Simulation summary

Calculations on Ta4Cr in I4/m with PBEsol yield a wavenumber of the lowest-lying optical phonon at the Brillouin zone centre (negative if imaginary) of 110.8 cm⁻¹.
Calculations on ordered InP0.6As0.4 in C2 with SCAN+rVV10 yield a heat of formation of -0.31 eV/atom.
Calculations on Nb5Ag in P4/mmm with PET-OMat-S (machine-learned potential) yield a bulk elastic modulus of 151 GPa.
Calculations on CaIr2O6 in P-31m with vdW-DF2 (remark: doubtful: it includes the strain energy of another functional's geometry) yield a heat of formation of -1.56 eV/atom.
With r2SCAN+D4, we obtain for Ga2Sb2SeSTe4 in P2/m (remark: doubtful) a density of states within about 0.2 eV of the Fermi energy of 0.388 states/eV per atom.
With evGW@r2SCAN, we obtain for VF5 in P4/n (at 3 GPa) a computed band gap of 9.22 eV.
Calculations on chalcopyrite-type CuPN2 with PBEsol+U yield a computed smallest valence-to-conduction band gap at the same k-point of 2.823 eV.
Calculations on Tl4As3Bi in P-43m with r2SCAN yield a heat of formation of 0.11 eV/atom.
With MS0, we obtain for Ga4SnSb2Te in I-42m an average volume per atom of 29.0 Å3/atom.
With r2SCAN, we obtain for CaMo2O5 in P2_1/m a density of states within about 0.4 eV of the Fermi energy of 0.405 states/eV per atom.
With SevenNet-l3i5 (machine-learned potential), we obtain for Mg2TiO4 in Imma (remark: without LO-TO splitting) a highest Γ-point phonon frequency of 776 cm⁻¹. In experiments on Mg2TiO4 (alloy, Fd-3m), the highest zone-centre phonon is 728 cm⁻¹ (Raman spectroscopy).
Calculations on ScCu3Al2O6 in P-3m1 with PET-MAD-S 1.6 (machine-learned potential) yield a c44 of 36.61 GPa, a Hill-averaged Poisson ratio of 0.313, a longitudinal sound velocity vl (polycrystalline) of 7.326 km/s, a transverse acoustic velocity vT in polycrystalline form of 3.824 km/s and an elastic Debye temperature θD of 575.2 K.
With PBEsol, we obtain for LiLuC2O6 in R-3 (+2.4% axial strain in the [0001] direction) a ΔE vs. the undeformed cell of 1.407 meV/atom and a uniaxial stress σ (positive in tension) of 1.786 GPa.
Calculations on ScZrRhCu in F-43m (+2.25% (001) biaxial strain, out-of-plane dimension fixed) with r2SCAN (remark: without LO-TO splitting) yield a highest Γ-point phonon frequency of 226 cm⁻¹.
Calculations on AlInGa4PAs5 in Pmm2 with HSE06 yield a computed band gap of 1.51 eV.
With PBEsol, we obtain for GeHf2C3 in P3m1 (remark: doubtful) an εs of 19.8.
Calculations on CaMgTe2 in R-3m (-2.4% equibiaxial strain in (0001)) with r2SCAN yield a ΔE vs. the undeformed cell of 9.789 meV/atom and a mean in-plane stress σ∥ (positive = tensile) of -2.283 GPa.
Calculations on Mg2SiO4 in Fd-3m (+3% [111] uniaxial strain, lateral dimensions fixed) with HSE06 yield a computed smallest valence-to-conduction band gap at the same k-point of 6.630 eV. In experiments on unstrained Mg2SiO4 (forsterite, Pnma), the band gap is 8.8 eV.
Calculations on ordered In0.5Al0.5N in R3m with PBEsol (remark: without LO-TO splitting) yield a highest Γ-point phonon frequency of 769 cm⁻¹.
With PET-OMat-S (machine-learned potential), we obtain for LaPtNiSn in R3m a wavenumber of the lowest-lying optical phonon at the Brillouin zone centre (negative if imaginary) of 71.85 cm⁻¹.
With PBEsol, we obtain for NiCuIn4 in P4/mmm a density of states within about 0.2 eV of the Fermi energy of 0.352 states/eV per atom.
With HSE06, we obtain for Sr2LaNbO6 in C2/m a bulk elastic modulus of 133 GPa.
Calculations on TaNb2P3 in I41md with r2SCAN (remark: without LO-TO splitting) yield a highest Γ-point phonon frequency of 397 cm⁻¹.
Calculations on Sn3Ge8Pb in P3m1 with r2SCAN yield a heat of formation of 0.11 eV/atom.